DFT results

tetragonal rubidium aluminate (space group I$\bar{4}$2d) by GGA-PBEsol → elastic constant C13 56.70 GPa, elastic constant C33 87.02 GPa, elastic constant C44 25.91 GPa, Poisson's ratio (Hill average) 0.317, longitudinal speed of sound in a polycrystal 5.397 km/s, transverse speed of sound in a polycrystal 2.796 km/s
Fe2Co4NiPtB4 (space group Amm2) by r²SCAN → density 9.561 g/cm³, mean distance to the nearest neighbour 2.092 Å, lattice constant a 4.298 Å, lattice constant b 7.190 Å, lattice constant c 7.244 Å, mean distance from Ni to its 15 nearest neighbours 2.470 Å
tetragonal NiPd$_4$ (space group I4/mmm) by MACE-MPA-0 (machine-learned potential) → bulk modulus 156 GPa
LaNi2Si2 (space group I4/mmm) by PET-OMAD-S (machine-learned potential) (remark: without LO-TO splitting) → highest zone-center phonon frequency 334 cm⁻¹
orthorhombic CrIrTe (space group Cmcm), under +2.4% shear between [010] and [001] by r2SCAN+D3(BJ) → density of states within about 0.2 eV of the Fermi level 0.351 states/eV per atom, energy relative to the unstrained cell 1.126 meV/atom, shear stress 0.761 GPa
tetragonal AsLaNPt (space group P4/nmm) by BEEF-vdW → volume 18.7 Å³ per atom
2H-silicon carbide (space group P6$_3$mc), under +3.6% shear between [11$\bar{2}$0] and [1$\bar{1}$00] by PET-OMAD-S (machine-learned potential) → lowest optical phonon at the zone centre (negative if imaginary) 256.5 cm⁻¹
orthorhombic Co$_2$CuY$_2$ (space group Immm), in the unit cell of Y$_2$Ir$_2$Cu by GGA-PBEsol → mean distance to the nearest neighbour 2.605 Å, mean distance from the Co site to its 10 nearest neighbours 2.842 Å
monoclinic GeSi$_7$ (space group Cm) by HSE → lowest optical phonon at the zone centre (negative if imaginary) 101.7 cm⁻¹
trigonal AsCsGaH (space group P3m1) by GGA-PBEsol → volume 23.8 Å³ per atom
tetragonal Ge$_2$MgSc (space group P4/mmm) by MS-B86bl (remark: doubtful) → mean Fermi velocity 7.053 10⁵ m/s
BaHfN2 (space group P4/nmm) by r²SCAN → lattice constant a 4.122 Å, lattice constant c 8.397 Å, density 8.003 g/cm³, mean distance to the nearest neighbour 2.228 Å [experiment: a = 4.128, c = 8.382 Å (powder, diffraction)]
tetragonal BaCa$_3$Zn$_2$ (space group P4mm), in the unit cell of BaSr$_3$Zn$_2$ by PBEsol+SOC → calculated band gap 0.00 eV
trigonal zinc(II) oxide (space group P3m1), biaxial ε$_∥$ = +1.2%, (0001) plane by HSE → volume 12.1 Å³ per atom [experiment: unstrained ZnO (P63mc): volume = 11.90 Å³/atom (293 K, diffraction)]
SrMg5Sb4 (space group P-3m1) by GGA-PBEsol → elastic constant C13 23.33 GPa, elastic constant C33 73.99 GPa, elastic constant C44 19.45 GPa, Poisson's ratio (Hill average) 0.292, longitudinal speed of sound in a polycrystal 4.117 km/s, transverse speed of sound in a polycrystal 2.232 km/s
orthorhombic BaCaFeO$_5$Sr (space group Imm2) by MVS (remark: doubtful) → net magnetic moment 0.44 μB per atom